compound; symmetry; system; functional; remark; result; lab value
OsSn2 intermetallic; I4/mcm; -1.5% uniaxial strain along [100]; PET-MAD-S 1.6 (machine-learned potential); -; "energy relative to the unstrained cell 2.312 meV/atom; uniaxial stress, positive in tension -2.551 GPa"; -
Rb3Cl2Br; P-3m1; -; PBEsol+D3; without LO-TO splitting; top optical phonon 148 cm-1; -
Se; C2221; -; HSE12; -; "theoretical smallest direct gap 2.302 eV; hole mass (harmonic mean over directions) 0.851 m_e"; "Se (P3221): smallest direct gap 1.95 eV (at an unstated temperature); Se (trigonal, P3121): hole mass 1.4 m_e (density-of-states)"
Ca2ScBiO6; Fm-3m; -; SevenNet-0 (machine-learned potential); -; volume 14.1 Å³/atom; -
Hg3ZnS2Se2; P3m1; -0.5% uniaxial strain along [1-100]; r2SCAN; -; "lattice constant a 4.151 Å; lattice constant c 13.93 Å; density 7.077 g/cm³; mean distance to the nearest neighbour 2.524 Å; shortest distance from Zn to its first shell of neighbours 2.449 Å; longest distance from Zn to its first shell of neighbours 2.482 Å"; -
zirconium aluminum carbide Zr5AlC2; P-6m2; -; PET-OMat-S (machine-learned potential); -; "shear modulus (Hill average) 61.08 GPa; Young's modulus (Hill average) 155.1 GPa; elastic constant C11 223.0 GPa; elastic constant C12 76.18 GPa; elastic constant C13 57.31 GPa; elastic constant C33 188.2 GPa"; -
MnNiAl2; P4/mmm; -; MACE-MPA-0 (machine-learned potential); without LO-TO splitting; top optical phonon 275 cm-1; -
strontium chromium iron oxide Sr4CrFeO6; C2/m; -; r2SCAN; -; energy of formation -2.61 eV/atom; -